tetragonal Nb4N3, at 4 GPa by SevenNet-l3i5 (machine-learned potential) => atomic volume 12 A^3/atom
BaSrZr2O6 in Pmm2 by PET-OMat-S (machine-learned potential) => atomic volume 15 A^3/atom
Ni2CuSn in F-43m, at 6 GPa by DFT (PBEsol) => atomic volume 13 A^3/atom; vs measured: Ni2CuSn (Fm-3m) at ambient pressure: volume 13.05 Å³/atom (diffraction)
W2Mo5 in C2/m, at 7.5 GPa by DFT (PBEsol) => atomic volume 15 A^3/atom
calcium magnesium metasilicate diopside, (001) plane strained biaxially by +1% by r2SCAN meta-GGA => atomic volume 11 A^3/atom; vs measured: unstrained CaMgSi2O6 (C2/c): volume 10.98 Å³/atom (diffraction)
ordered Li3OCl0.5Br0.5 in P4/mmm, (001) plane strained biaxially by +2% by DFT (PBEsol) => atomic volume 12 A^3/atom
GaAl2As3 in P3m1 by DFT-LDA => atomic volume 23 A^3/atom
MnCoPt3Fe3 in P-4m2 by DFT (PBE) => atomic volume 14 A^3/atom
CuPt-ordered In0.5Ga0.5Sb by DFT (PBEsol) => atomic volume 32 A^3/atom
HfO2 in P42/nmc by DFT-LDA => atomic volume 11 A^3/atom; vs measured: HfO2 (P21/c): volume 11.53 Å³/atom (diffraction)
TiTaC2 in Imma by DFT (PBEsol) => atomic volume 10 A^3/atom
KLaSn2O6 in P4/mmm by DFT (PBEsol) => atomic volume 13 A^3/atom
Cs2KNiF5 in P4/mbm by PBE+U => atomic volume 23 A^3/atom
Rb4PtPdF12 in R-3m by PET-OMat-S (machine-learned potential) => atomic volume 19 A^3/atom
ordered RuGe0.5Si0.5 in P21, -0.75% axial strain in the [010] direction by r2SCAN meta-GGA => atomic volume 14 A^3/atom
ordered W0.75Mo0.25S0.5Se1.5 in P3m1, -1.2% axial strain in the [11-20] direction by PBE+D3(BJ) => atomic volume 19 A^3/atom
BeCdNCl in P3m1, at 5 GPa by WC => atomic volume 16 A^3/atom
Na2O (disodium oxide) in Pn-3m by r2SCAN meta-GGA => atomic volume 21 A^3/atom; vs measured: Na2O (Fm-3m): volume 14.25 Å³/atom (diffraction)
Sc3AlO6 in Cm by DFT (PBEsol) => atomic volume 11 A^3/atom
In3Na5O4 in Cmmm, at 5 GPa by DFT (PBEsol) => atomic volume 16 A^3/atom
CoAl (cobalt aluminide) in P-3m1 by EAM (force field) => atomic volume 14 A^3/atom
GdScO3 in Pnma, +1.6% uniaxial strain along [010] by PET-OMat-S (machine-learned potential) => atomic volume 13 A^3/atom; vs measured: unstrained GdScO3 (Pnma): volume 12.47 Å³/atom (diffraction)
Hf3N2 in R3m by PET-MAD-S 1.6 (machine-learned potential) => atomic volume 14 A^3/atom
BiFeO3 (BFO) in R3c, (0001) plane strained biaxially by +1% by DFT (PBEsol) (remark: not the ground state) => atomic volume 12 A^3/atom; vs measured: unstrained BiFeO3 (R3c): volume 12.47 Å³/atom (295 K, diffraction)